Computed values

Zn2Sn2Sb3As (C2) | r2SCAN+rVV10 | lattice thermal conductivity in its best direction at 300 K by the Boltzmann equation in r2SCAN 11.04 W/(m K)
MgNi4O8 (magnesium nickel oxide) (R-3m), gap: HSE06, wavelength: 589, thickness: 200 | an independent-particle absorption spectrum (r2SCAN+U, shifted to HSE06's gap) | theoretical height of the onset of absorption above the band gap 0.57 eV | refractive index at 589 nm 2.85 | birefringence at 589 nm 0.563
(20-21) AsCNb2 MAX phase surface | DFT (r2SCAN) | surface energy 1.9 J/m2
intermetallic Sr4Cd3Tl (I4/mmm) | DFT (r2SCAN) | energy of formation -0.4 eV/atom
Y5CdTe4 (yttrium cadmium telluride) (I4/m) | DFT (r2SCAN) | resistivity at 300 K of a square wire 8 nm wide in r2SCAN 86.6 μΩ cm
BeSiAsP (Cc) | Boltzmann equation in r2SCAN | share of the lattice thermal conductivity that is tunnelling between modes at 300 K by the Boltzmann equation in r2SCAN 0.09 % | ratio of the best direction's lattice thermal conductivity to the worst's at 300 K by the Boltzmann equation in r2SCAN 1.09 | lattice thermal conductivity in its worst direction at 300 K by the Boltzmann equation in r2SCAN 73.33 W/(m K) | mean width of the phonons, as a share of their frequency, at 300 K by the Boltzmann equation in r2SCAN 0.26 % | mean lattice thermal conductivity at 300 K by the Boltzmann equation in r2SCAN 76.13 W/(m K)
intermetallic Sm3Co6Sn5 (Immm) | DFT (PBEsol) | volume 18 Å³/atom
scheelite-type Mo2NaNdO8 | DFT (r2SCAN) | density 5.04 g/cm³ | energy above competing phases -41 meV/atom
Ho6WO12 (holmium tungsten oxide) (R-3) | hybrid DFT (HSE06) | density 9.02 g/cm³ | energy above competing phases -12 meV/atom
Ti2VO4 (titanium vanadium oxide) (Imma) | DFT (r2SCAN) | volume 11 Å³/atom
Ba3LiNb3O21Zr5 (Cmc21) | TASK | theoretical band gap 4.0 eV
kagome-staircase Mn3O8V2, double counting: following, kelvin: 600 | r2SCAN+DMFT at 600 K | magnetic ions' share of the states at the poorer edge of the gap by DMFT, taken as 0 if there is no gap or a wide band sets it 2 %
Sr4Fe4O11 (strontium iron oxide) (Cmmm), (111) facet | DFT (r2SCAN) (remark: may be polar) | surface energy 1.1 J/m2
In7AlAs8 (indium aluminum arsenide) (F-43m) | HSE06 with spin-orbit coupling where it matters, at 300 K | density-of-states mass of the electrons in HSE06 0.04 mₑ
monoclinic FeO4P | r2SCAN+U | theoretical least direct gap 3.04 eV
MgZn3O4 (magnesium zinc oxide) (Cm) | hybrid DFT (HSE06) | theoretical least direct gap 3.08 eV; vs lab value: MgZn3O4 (alloy, P63mc): band gap = 3.83 eV (film, optical absorption)
MnSn2O6 (P42/mnm) | r2SCAN+U | volume 11 Å³/atom
intermetallic Ca3Ni4Sn4 (I-43m) | DFT (r2SCAN) | bulk modulus 80 GPa
Rh6Zn5Ga (Cmmm) | DFT (r2SCAN) | net moment 0.0 μB/atom
CaSn2As2 (R-3m) | r2SCAN+rVV10 | volume 26 Å³/atom
LaZnGe2 (lanthanum zinc germanide) (P21/m), (011) facet | DFT (r2SCAN) | work function 3.1 eV
AsCsS4Sb (P-1) | r2SCAN, of the electrons alone, at long wavelengths | birefringence 0.657 | refractive index 2.562
NiCr2S4 (nickel chromium sulfide) (C2/m) | DFT (r2SCAN) | largest atomic moment 2.62 μB | magnetisation 0.00 T; vs lab value: ordered moment = 2 μB (monoclinic, for Cr, neutron diffraction)
Pt3Bi2S2 (I213) | r2SCAN+rVV10 | volume 22 Å³/atom; vs lab value: volume = 21.25 Å³/atom (diffraction)